DFT results

| Compound | Space group | Case | observed | Theory | Remark | Result |
|---|---|---|---|---|---|---|
| NiInF6 | R-3, no. 148 | AFM, alternating (10-10) planes | - | DFT (r2SCAN) | doubtful: the run may have ended in a false, metastable or unconverged electronic or spin state | largest single-site spin moment (m_max) 2.201 μ_B |
| V2MgO4 | R3m, no. 160 | - | V2MgO4 (tetragonally distorted spinel, I-4m2): ordered moment 0.47 μB (for V, neutron diffraction) | hybrid DFT (HSE06) | not the ground state | largest single-site spin moment (m_max) 1.909 μ_B |
| NiPtFe6 | Fm-3m, no. 225 | (110)-plane biaxial strain: +1.5% | - | DFT-PBEsol | - | largest single-site spin moment (m_max) 2.640 μ_B; energy relative to the unstrained structure 0.814 meV per atom; avg. in-plane stress (+ = tension) 0.445 GPa |
| Fe2Pr2O3Se2 | I4/mmm, no. 139 | (001)-plane biaxial strain: -1.5% | - | HISS | - | largest single-site spin moment (m_max) 3.279 μ_B |
| MoRaF6 | R-3m, no. 166 | (11-20)-plane biaxial strain: +1% | - | r²SCANh | - | largest single-site spin moment (m_max) 1.718 μ_B |
| Mn2O3 | R-3 | -3% biaxial strain in the (0001) plane | unstrained Mn2O3 (Pbca): ordered moment 4.2 μB (for Mn, 2 K, neutron powder diffraction) | hybrid DFT (HSE06) | - | largest single-site spin moment (m_max) 4.671 μ_B |
| BeMnSe2 | P-4m2, no. 115 | moments aligned in the same direction | - | r²SCAN0 | - | largest single-site spin moment (m_max) 4.513 μ_B |
| ZrVS2Se2 | P-3m1, no. 164 | - | - | LDA (VWN) | - | largest single-site spin moment (m_max) 0.927 μ_B |
| H4NiO2F2 | C2/m, no. 12 | - | - | BEEF-vdW | - | largest single-site spin moment (m_max) 1.699 μ_B |
| VTe2 | P-6m2, no. 187 | - | - | HSEsol | - | largest single-site spin moment (m_max) 1.433 μ_B |
| CuAu-I-type MnPt | - | - | ordered moment 4.3 μB (for Mn, atomically ordered) | DFT-PBEsol | - | largest single-site spin moment (m_max) 3.499 μ_B |
| VBaCl6 | R-3, no. 148 | - | - | DFT-PBEsol | - | largest single-site spin moment (m_max) 1.032 μ_B |
| FeSbO4 | I41/a | at 6 GPa | - | DFT (r2SCAN) | - | largest single-site spin moment (m_max) 3.974 μ_B |
| BaCrS2 | P4/nmm | spins parallel | - | PBEsol+SOC | - | largest single-site spin moment (m_max) 3.365 μ_B; maximum absolute m_orb over all atomic sites 0.013 μ_B |
| V2Se3Te | R3m, no. 160 | - | - | HISS | - | largest single-site spin moment (m_max) 1.702 μ_B |
| MnK2GeF6 | R-3, no. 148 | 120° spin-spiral state | - | hybrid DFT (HSE06) | - | largest single-site spin moment (m_max) 4.624 μ_B |
| rutile CuF2 | P42/mnm, no. 136 | - | CuF2 (P21/c): ordered moment 0.75 μB (for Cu, at 1.9 K, by neutron diffraction, on a powder) | LAK | not the ground state | largest single-site spin moment (m_max) 0.787 μ_B |
| Cu3V | Pm-3m, no. 221 | - | - | DFT (LDA) | - | largest single-site spin moment (m_max) 1.931 μ_B |
| NaAgMnTe2 | Cm | - | - | DFT (LDA) | - | largest single-site spin moment (m_max) 4.383 μ_B |
| CoFeLa2O6 | R-3, no. 148 | - | - | SCAN | - | largest single-site spin moment (m_max) 3.969 μ_B |
| FeSr2O4 | I4/mmm, no. 139 | moments alternating up-down-up-down | FeSr2O4 (I4/mmm): ordered moment 3.5 μB (for Fe, the largest in a cycloid that falls to 1.9 μB, at 1.8 K, by neutron diffraction, on a powder) | LDA+U | - | largest single-site spin moment (m_max) 3.487 μ_B |
| AgMnInTe3 | Cm | spins up-up-down | - | B3LYP | - | largest single-site spin moment (m_max) 4.311 μ_B; E − E(FM start) -47.15 meV per Mn atom |
| Sn2CrO6 | P42/mnm, no. 136 | - | - | LAK | - | largest single-site spin moment (m_max) 2.127 μ_B |
| WMnPbO6 | P312, no. 149 | moments alternating up-down-up-down | - | LDA+U | - | largest single-site spin moment (m_max) 2.665 μ_B; E − E(FM start) 0.627 meV per Mn atom |
| VMoW2Te8 | P3m1, no. 156 | - | - | r²SCAN+rVV10 | - | largest single-site spin moment (m_max) 1.209 μ_B |
| NbV2TiO8 | P2/m, no. 10 | at 7.5 GPa | - | hybrid DFT (HSE06) | - | largest single-site spin moment (m_max) 1.400 μ_B |
| Mg2Fe2OTe3 | P-4m2, no. 115 | moments aligned in the same direction | - | hybrid DFT (HSE06) | - | largest single-site spin moment (m_max) 3.490 μ_B |
| CoCs2H4 | I4/mmm, no. 139 | - | - | DFT-PBEsol | - | largest single-site spin moment (m_max) 0.969 μ_B |
| VK2Br6 | Fm-3m, no. 225 | AFM, alternating (001) planes | - | vdW-DF-cx | - | largest single-site spin moment (m_max) 1.060 μ_B |
| GaFeO3 | P63/mmc, no. 194 | moments alternating up-down-up-down | GaFeO3 (Pna21): ordered moment 3.9 μB (for Fe, Fe1 site) | DFT-PBEsol | - | largest single-site spin moment (m_max) 4.055 μ_B; relative energy ΔE (FM start = 0) -6.382 meV per Fe atom |
| TlFeCl6 | R-3 | - | - | B3PW91 | - | largest single-site spin moment (m_max) 4.028 μ_B |
| C12H12Cl4CuN2 | P-1, no. 2 | - | - | DD-RSH-CAM | - | largest single-site spin moment (m_max) 0.834 μ_B |